DFT results

At the AM05 level, Al1 Ga1 Nb1 Ti1 (space group Pmmm) (+1% (100) biaxial strain) shows a density of states within about 0.2 eV of the Fermi level of 0.566 states/eV per atom and a mean Fermi velocity of 4.779 10⁵ m/s.
According to r²SCAN, C1 N3 Ta3 V1 (space group P3m1) has a density of states within about 0.2 eV of the Fermi level of 0.408 states/eV per atom.
According to SevenNet-l3i5 (machine-learned potential), Mg4 O9 Ta2 (space group P63/m) has a bulk modulus of 120 GPa.
At the GGA-PBEsol level, Cs1 K1 Na1 P1 (space group P-3m1) (remark: doubtful: it relaxed to a cell whose proportions differ from the given one's by over 8%) shows a mean electron mass of 0.15 electron masses.
At the WC level, V2W2CN (space group I-4m2) (remark: doubtful: it includes the strain energy of another functional's geometry) shows an energy of formation of -0.52 eV per atom.
In experiments on MgGeO3 (R-3), the longitudinal speed of sound is 7.97 km/s (ilmenite structure, polycrystal) and the transverse speed of sound is 4.21 km/s (ilmenite structure, polycrystal). At the r²SCAN level, ilmenite-type MgGeO3 (space group R-3) shows an elastic constant C44 of 94.59 GPa, a highest zone-centre vibration of the computed cell of 713.4 cm⁻¹, a Poisson's ratio (Hill average) of 0.258, a longitudinal speed of sound in a polycrystal of 8.250 km/s, a transverse speed of sound in a polycrystal of 4.712 km/s and an elastic Debye temperature of 731.2 K.
At the r²SCAN level, C1 Mg2 N1 V4 (space group P-3m1) shows a resistivity from phonons at 300 K (in the basal plane) of 46.55 μΩ cm, a resistivity from phonons at 300 K (along c) of 48.20 μΩ cm, an electron-phonon coupling constant λ of 0.316 and an electrons' mean free path at 300 K of 4.945 nm.
At the GGA-PBEsol level, Cd3 Mg2 S1 Se4 (space group R3m) (+0.75% (0001) biaxial strain) shows a computed band gap of 1.02 eV.
At the DD-RSH-CAM level, B1 Ga3 P4 (space group P-4m2) shows a computed smallest direct gap of 1.476 eV.
According to r²SCAN, Cl1 F1 H4 Rb2 Zn2 (space group I4/mmm) has a volume of 15.3 Å³ per atom.
At the PBEsol+DMFT level, nickel diselenide (NiSe2) (space group P-3m1) (-2.4% (0001) biaxial strain) shows a largest lasting moment of a d shell in the paramagnet of 0.084 μB, a largest instantaneous moment of a d shell of 1.087 μB and a mass enhancement of the quasiparticles of 1.125.
According to LDA, Cr1 Ga2 (space group P6/mmm) has a volume of 14.1 Å³ per atom.
At the r²SCAN level, Al2 Ga3 N5 (space group Imm2) shows a volume of 11.0 Å³ per atom.
At the LDA level, Ba2 Hg1 Ni1 (space group R3m) (lattice fixed to that of Ba2NiZn) shows a density of states within about 0.2 eV of the Fermi level of 0.809 states/eV per atom and a mean Fermi velocity of 3.026 10⁵ m/s.
At the PBEsol+U level, Br5 Cl1 Cs2 Pu1 (space group Cm) shows a computed band gap of 1.16 eV.
At the SevenNet-0+D3(BJ) (machine-learned potential) level, Be3 S3 Se1 Zn1 (space group P3m1) (remark: without LO-TO splitting) shows a top optical phonon of 630 cm⁻¹.
According to HSE12s, Mo6 Ta1 (space group R-3m) has a density of states within about 0.2 eV of the Fermi level of 0.348 states/eV per atom.
At the optB86b-vdW level, D022 NbPd3 (shear strain of +3.6% between the [110] and [001] directions) shows a density of states within about 0.2 eV of the Fermi level of 0.486 states/eV per atom, a mean Fermi velocity of 4.487 10⁵ m/s, an energy relative to the unstrained cell of 7.167 meV/atom and a shear stress of 4.192 GPa.
According to r²SCAN, Cd1 Pd7 (space group Fm-3m) (uniaxial [110] strain of -2.4%) has a lowest optical phonon at the zone centre (negative if imaginary) of 86.14 cm⁻¹.
According to r²SCAN, In3 Sb1 Te4 Zn1 (space group P1) has a hole mass (harmonic mean over directions) of 0.243 m_e.
At the HSE12+SOC level, Mg3 Pd1 Zn2 (space group P4/mmm) shows a computed band gap of 0.00 eV.
According to HSE, K1 Mg4 Sb3 (space group R-3m) (ε_biax = +3% in the (0001) plane, all other strains zero) has a mean distance to the nearest neighbour of 2.936 Å, a shortest distance from Mg to its first shell of neighbours of 2.744 Å and a longest distance from Mg to its first shell of neighbours of 3.039 Å.
According to r²SCAN, Cr3 Ru1 (space group Immm) (remark: without LO-TO splitting) has a top optical phonon of 304 cm⁻¹.
According to LDA, C1 Mo4 N1 Si2 (space group P-3m1) has a density of states within about 0.2 eV of the Fermi level of 0.758 states/eV per atom.
In experiments on ZnSiO3 (phase not stated), the formation enthalpy is -1262 kJ/mol. According to GGA-PBEsol, ZnSiO3 (space group R32) has an energy of formation of -2.15 eV per atom.
When unstrained GeO2 (P42/mnm) is measured, a = 4.396 Å (298 K, X-ray powder diffraction). When unstrained GeO2 (tetragonal, P42/mnm) is measured, the density is 6.24 g/cm³. At the r²SCAN level, rutile germanium dioxide (space group P42/mnm) (uniaxial [110] strain of +2.4%) shows a lattice constant a of 4.474 Å, a lattice constant c of 2.856 Å, a density of 6.080 g/cm³, a mean distance to the nearest neighbour of 1.879 Å, a shortest distance from Ge to its first shell of neighbours of 1.872 Å and a longest distance from Ge to its first shell of neighbours of 1.963 Å.
According to GGA-PBEsol, C1 Ge1 Si4 Sn2 (space group Cmm2) has a Vickers hardness (empirical estimate) of 6.611 GPa, a longitudinal speed of sound in a polycrystal of 5.688 km/s, a transverse speed of sound in a polycrystal of 3.153 km/s and an elastic Debye temperature of 382.2 K.
According to MACE-MPA-0+D3(BJ) (machine-learned potential), Ga1 N3 Sc2 (space group I4/mmm) has a volume of 10.8 Å³ per atom.
According to LDA, Sn2Si7C (space group R3m) (-1.5% biaxial strain in the (0001) plane) has a volume of 19.4 Å³ per atom.
At the PET-MAD-S 1.6 (machine-learned potential) level, Mg3 S4 Se2 Zn3 (space group P3m1) shows a lowest optical phonon at the zone centre (negative if imaginary) of 34.36 cm⁻¹, a mean lattice thermal conductivity at 300 K of 12.40 W/(m K), a lattice thermal conductivity across the c axis at 300 K of 14.70 W/(m K), a lattice thermal conductivity along the c axis at 300 K of 7.786 W/(m K) and a mean lattice thermal conductivity at 300 K with a single isotope of each element of 13.01 W/(m K).
Measurements on ZnS (F-43m) find a static permittivity of 8.9 (300 K, oscillator fit to infrared reflectivity). At the SG4 level, hexagonal zinc sulfide shows a static permittivity of 8.8.
According to r²SCAN, Cd3 Pb1 Se4 (space group R3m) (lattice fixed to that of Cd3HgSe4) has a computed smallest direct gap of 1.594 eV.